Ba$_4$Ga$_4$SnSe$_{12}$ (P-42$_1$c) by LDA -> volume 27 Å³ per atom; vs measured: volume = 28.69 Å³/atom (153 K, diffraction)
alpha-manganese sulfide (Fm-3m) by r2SCAN+rVV10 -> cohesive energy 4.36 eV per atom; vs measured: cohesive energy = 773.7 kJ/mol (enthalpy of atomisation at 298 K)
rock salt lanthanum phosphide, at the r2SCAN geometry by CAM-B3LYP -> computed band gap 2.5 eV
Li$_2$ZrF$_6$ (lithium hexafluorozirconate) (P-31m) by RPBE -> volume 12 Å³ per atom; vs measured: volume = 11.12 Å³/atom (diffraction)
B19 TiPt (Pmma) by r2SCAN -> formation energy -1.0 eV per atom
filled skutterudite PrRu4P12 by LDA -> formation energy -0.8 eV per atom
langasite-type CTGS by BEEF-vdW -> bulk modulus 98 GPa
spinel CoCr2O4 (Fd-3m) by PBEsol -> spin moment of Co 2.16 μB
KPb$_2$Cl$_5$ (potassium lead chloride) (P2$_1$/c) by RPBE -> bulk modulus 8 GPa
akimotoite (magnesium metasilicate) by B3LYP -> formation energy -2.9 eV per atom; vs measured: formation enthalpy = -1490 kJ/mol (ilmenite, 298 K)
chalcopyrite CuAlS2 (I-42d) by OFR2 -> isotropic shear modulus 35.9 GPa, isotropic Young's modulus 95.2 GPa, isotropic Poisson's ratio 0.323, elastic constant C11 118 GPa, elastic constant C12 72.5 GPa, elastic constant C13 76.0 GPa
ZrCl$_3$ (zirconium trichloride) (P6$_3$/mcm) by PET-OMATPES (a learned potential that was trained on r2SCAN), at its own relaxed structure and not DFT's -> volume 28 Å³ per atom; vs measured: ZrCl3 (C2/m): volume = 40.84 Å³/atom (diffraction)
BaY$_2$CuO$_5$ (Y211) (Pnma) by r2SCAN+D4 -> volume 14 Å³ per atom; vs measured: volume = 13.67 Å³/atom (diffraction)
cubic strontium fluoride by r2SCAN -> TO phonon at Γ 221 cm⁻¹; vs measured: zone-centre TO phonon = 217 cm⁻¹ (fluorite, infrared-active F1u mode)
AgGaTe$_2$ (silver gallium telluride) (I-42d), based on the r²SCAN-rVV10 crystal structure by r2SCAN+rVV10 with independent particles and G0W0's gap, where absorption reaches 1 per μm -> computed optical gap 1.55 eV; vs measured: band gap = 1.31 eV (chalcopyrite, 300 K, direct)
Ti4O7 (P-1) by revPBE+D3 -> lattice constant a 5.565 Å, lattice constant b 6.880 Å, lattice constant c 7.107 Å, cell angle α 64.39 degrees, cell angle β 71.45 degrees, cell angle γ 75.36 degrees; vs measured: a = 5.593 Å (X-ray diffraction, on the paper's own axes)
calcite-type vanadium borate (R-3c) by revPBE+D3 -> lattice constant a 4.625 Å, lattice constant c 14.486 Å; vs measured: a = 4.573, c = 14.32 Å (diffraction)
NdPt2 (Fd-3m) by HSEsol -> lattice constant a 7.672 Å; vs measured: a = 7.694 Å (C15 Cu2Mg type)
Ru2MnGe (Fm-3m) by r2SCAN -> spin moment of Mn 3.38 μB; vs measured: ordered moment = 3.8 μB (for Mn, neutron diffraction)
defect chalcopyrite mercury indium selenide, based on the r²SCAN-rVV10 crystal structure by DD-r2SCANH with spin-orbit coupling -> computed band gap 1.5 eV; vs measured: band gap = 1.45 eV
chalcopyrite zinc tin phosphide (I-42d) by optB86b-vdW -> volume 23 Å³ per atom
hemimorphite (Zn$_4$Si$_2$O$_7$(OH)$_2$·H$_2$O) by HSE06+D3 -> computed least direct gap 5.49 eV
CeRu4P12 (Im-3, #204) by AM05 -> lattice constant a 7.990 Å; vs measured: a = 8.038 Å (X-ray diffraction)
NaAlGe (P4/nmm) by PBE+D3 -> longitudinal speed of sound 4.75 km/s, transverse speed of sound 2.70 km/s, Debye temperature 325 K